At the MACE-MPA-0 (machine-learned potential) level, Co2Ir4GaAl in P4/mmm shows a formation energy from the elements of -0.2 eV atom⁻¹.
At the HSE06 hybrid DFT level, LiLa2TaO6 in P2_1/c (P = 3 GPa) shows a longest Ta–neighbour distance in the first coordination sphere of 1.984 Å and a relative change in volume ΔV/V0 of -2.761 %.
At the DFT (PBEsol) level, Na2SnBr4 in Cmmm shows a formation energy from the elements of -1.4 eV atom⁻¹.
At the rev-vdW-DF2 level, PtNO2F6 in Cmmm (P = 8 GPa) shows a total magnetic moment per atom of 0.1 μB per atom.
At the r2SCAN meta-GGA level, titanium(II) selenide in Pnma (-3.6% biaxial strain parallel to (001), zero out-of-plane strain) shows a D(E) averaged from about 0.2 eV below to about 0.2 eV above EF of 0.475 states/eV per atom, a strain energy Es of 41.91 meV atom⁻¹ and a mean in-plane stress (negative in compression) of -11.09 GPa.
According to r²SCAN-L, WOs2Ni in P4/mmm (in the unit cell of WFe2Ni) has a total magnetic moment per atom of 0.0 μB per atom.
At the LAK level, TaOF2 in P4/mmm (remark: doubtful: it includes the strain energy of another functional's geometry) shows a formation energy from the elements of -3.1 eV atom⁻¹.
At the HSE06 hybrid DFT level, CuScBrI3 in P1 shows a calculated band gap Eg of 3.6 eV.
At the r2SCAN meta-GGA level, Bi2TeO6 in Aea2 (+0.75% equibiaxial strain in (001)) shows a cell length a of 5.425 Å, a unit-cell edge length b of 16.82 Å, a unit-cell edge length c of 5.374 Å, a theoretical density of 8.689 g/cc, an avg. NN distance rNN of 2.047 Å and a minimum first-shell coordination distance d_min of O of 1.874 Å.
At the HSE06+D3(BJ) level, HfW2Se8 in P-3m1 (remark: doubtful: it includes the strain energy of another functional's geometry) shows a formation energy from the elements of -0.2 eV atom⁻¹.
According to r²SCAN+rVV10, TiS in P-6m2 (+2.4% biaxial strain in the (11-20) plane) has a D(E) averaged from about 0.2 eV below to about 0.2 eV above EF of 0.153 states/eV per atom and an average vF of 2.384 10⁵ m/s.
According to DFT-LDA, NiPdAu2In in P3m1 has a D(E) averaged from about 0.4 eV below to about 0.4 eV above EF of 0.734 states/eV per atom.
At the SevenNet-l3i5 (machine-learned potential) level, B4P3Sb in Amm2 shows a formation energy from the elements of -0.2 eV atom⁻¹.
At the DFT (PBEsol) level, Zr3AlO in Cmcm shows a formation energy from the elements of -1.4 eV atom⁻¹.
According to N12, D022 VNi3 has a mean atomic volume of 11 Å³ per atom. As measured, it has a volume of 11.14 Å³/atom (diffraction).
At the HISS level, C6FI2N3O6 in C2 (P = 1 GPa) shows a calculated minimum vertical band gap of 3.337 eV.